Computed values

Crystal & Space group & Case & experiment & Functional & Remark & Result \\
\hline
Cd$_{3}$Zn$_{4}$O$_{7}$ & Cm & Al incorporated on the Zn sublattice (site 3 of 4), 1 of 12 replaced & - & DFT-HSE06 & - & calculated widest gap near the Fermi level 0.561 eV; calculated gap between filled and empty levels 0.000 eV \\
alpha-Cu$_{3}$V$_{2}$O$_{8}$ & - & Ag incorporated on the Cu sublattice (5-fold site), 1 of 6 replaced & undoped Cu3V2O8 (P-1): band gap = 2.18 eV (powder, diffuse reflectance) & PBEsol+U & - & calculated widest gap near the Fermi level 0.543 eV; calculated gap between filled and empty levels 0.290 eV \\
Mg$_{2}$YAg & F$\bar{4}$3m & - & - & SevenNet-0 (machine-learned potential) & - & longitudinal speed of sound in a polycrystal 3.806 km/s; transverse speed of sound in a polycrystal 1.669 km/s; elastic Debye temperature 197.9 K \\
MgZrRh & Pnma & (100) surface, 11.1 Å film & - & DFT (LDA) & - & work function 3.58 eV \\
(001)-oriented KAs surface & P2$_{1}$2$_{1}$2$_{1}$ & d$_{slab}$ = 5.8 Å & - & DFT-HSE06 & - & calculated band gap 1.33 eV \\
Chevrel-phase SrMo$_{6}$Se$_{8}$ & - & - & - & HSE12s & - & density of states within about 0.4 eV of the Fermi level 0.317 states/eV per atom \\
RhCo$_{2}$ & Fd$\bar{3}$m & neutral Rh antisite on the Co site, 24-atom host supercell & - & DFT-r2SCAN & - & density of states within about 0.4 eV of the Fermi level 0.791 states/eV per atom; spin polarisation near the Fermi level -69.30 %; net spin moment of the cell 38.03 μB; largest spin moment on one atom 2.118 μB \\
In$_{7}$NP$_{6}$ & Imm2 & neutral In monovacancy (site 3 of 4), 28-atom host supercell & - & SCAN+rVV10 & doubtful: the moment doesn't fit the electron count, so bands are partly filled on this k-mesh & net spin moment of the cell 1.671 μB; largest spin moment on one atom 0.647 μB \\
CuCo$_{3}$Ni$_{2}$S$_{8}$ & R3m & neutral Ni monovacancy (6-fold site), 28-atom supercell, referenced to the pure elements & - & r2SCAN+rVV10 & doubtful: it includes the strain energy of another functional's geometry & formation energy 3.14 eV \\
Sn3GeS4Se4 & Pm & - & - & optB88-vdW & doubtful & electron effective mass 0.42 electron masses \\
CaAg$_{2}$Zn$_{2}$ & I4/mmm & - & - & DFT-PBEsol & - & volume 19.6 Å³ per atom \\
HfZrC & P3m1 & (11-20) surface, 4.9 Å film & - & HISS & - & calculated band gap 0.00 eV \\
C3Sn3Si2 & Cm & - & - & mBEEF & - & calculated band gap 0.49 eV \\
Ti3Pt2Zn & Pmma & Zr substituting for Ti (next to 4 Pt, 4 Ti and 4 Zn), 1 in 12 & - & DFT-PBEsol & doubtful & net spin moment of the cell 0.000 μB; largest spin moment on one atom 0.000 μB; spin polarisation near the Fermi level -2.11 % \\
Pt$_{2}$Si & I4/mmm & Li incorporated on the Pt sublattice, 1 of 32 replaced & - & DFT-HSE06 & - & substitution energy 1.01 eV \\
In$_{6}$AlPSb$_{6}$ & P1 & neutral Al antisite on the Sb site (site 4 of 6), 28-atom supercell, referenced to the pure elements & - & optB88-vdW & doubtful: it includes the strain energy of another functional's geometry & formation energy 1.40 eV \\
BaMg2Ga6 & Immm & - & - & DFT-HSE06 & doubtful: it includes the strain energy of another functional's geometry & formation energy -0.27 eV per atom \\
BaIrRhB$_{2}$ & I$\bar{4}$m2 & neutral interstitial Ir, 25-atom host supercell & - & DFT-HSE06 & - & density of states within about 0.4 eV of the Fermi level 0.195 states/eV per atom \\
Si$_{5}$C$_{3}$ & I$\bar{4}$2m & - & - & PET-OMAD-S+D3(BJ) (machine-learned potential) & - & shear modulus (Hill average) 120.9 GPa; Young's modulus (Hill average) 293.4 GPa; elastic constant C11 286.1 GPa; elastic constant C12 107.5 GPa; elastic constant C13 116.6 GPa; elastic constant C33 283.7 GPa \\
YRhPtSi$_{2}$ & I$\bar{4}$m2 & neutral Si monovacancy, 25-atom supercell, referenced to the pure elements & - & r2SCAN+D3(BJ) & - & formation energy 2.60 eV \\
(100)-oriented Ag$_{3}$Zn$_{4}$Al$_{4}$ surface & P$\bar{1}$ & d$_{slab}$ = 14.1 Å & - & DFT-r2SCAN & - & work function 4.40 eV \\
PdAgSn$_{2}$ & - & thin film exposing the (11$\bar{2}$0) face, roughly 10 Å in thickness, outermost Sn sites occupied by Bi & - & HSEsol & - & calculated band gap 0.00 eV \\
α-SnS & - & Se incorporated on the S sublattice, 1 of 16 replaced & - & r2SCAN+SOC & doubtful: it includes the strain energy of another functional's geometry & substitution energy 0.14 eV \\
In3AsSSe2 & Pmn21 & Ge substituting for As, 1 in 4 & - & DFT-r2SCAN & - & calculated gap between filled and empty levels 0.000 eV \\
Sc$_{4}$CN & P2/m & neutral Sc monovacancy (next to 1 C and 2 N), 24-atom supercell, referenced to the pure elements & - & DFT-HSE06 & doubtful: it includes the strain energy of another functional's geometry & formation energy 3.06 eV \\
wurtzite ZnS & P6$_{3}$mc & Rh incorporated on the Zn sublattice, 1 of 18 replaced & undoped ZnS (2H, P63mc): band gap = 3.91 eV (2 K, gap at Gamma) & DFT-r2SCAN & - & calculated widest gap near the Fermi level 1.097 eV; calculated gap between filled and empty levels 1.097 eV \\
Mg$_{2}$Cu$_{3}$Ga & P6$_{3}$/mmc & Li incorporated on the Ga sublattice, 1 of 6 replaced & - & DFT-r2SCAN & - & density of states within about 0.4 eV of the Fermi level 0.282 states/eV per atom \\
Ba3NbFe2O9 & P-3m1 & Rh substituting for Fe, 1 in 4 & - & DFT-r2SCAN & - & density of states within about 0.4 eV of the Fermi level 0.155 states/eV per atom; spin polarisation near the Fermi level -21.33 %; net spin moment of the cell 14.61 μB; largest spin moment on one atom 3.897 μB \\
CuMn2Ge2 & P2/c & Ga substituting for Ge (6-fold site), 1 in 12 & - & DFT-PBEsol & - & density of states within about 0.4 eV of the Fermi level 0.587 states/eV per atom; spin polarisation near the Fermi level -6.37 %; net spin moment of the cell 20.2 μB; largest spin moment on one atom 1.879 μB \\
ZrFe$_{2}$Al & Immm & - & - & HSEsol & doubtful: the cells may be in different spin or electronic states, so their differences needn't come from the stated change & magnetic moment 1.30 μB per atom \\
Bi2InSb3Te9 & P3m1 & Zr substituting for Bi (site 1 of 2), 1 in 6 & - & DFT (LDA) & - & calculated gap between filled and empty levels 0.000 eV \\
V$_{4}$C$_{3}$Si & P6$_{3}$/mmc & Ta incorporated on the vanadium sublattice (6-fold site), 12.5% Ta-doped & - & DFT-HSE06 & - & density of states within about 0.4 eV of the Fermi level 0.442 states/eV per atom \\